First-principles data

Q: What does r²SCAN give for cotunnite-type ZrO$_{2}$?
A: The cell volume per atom is 10.1 Å³ per atom.
Measurements on ZrO2 (P21/c) find a volume of 11.74 Å³/atom (diffraction).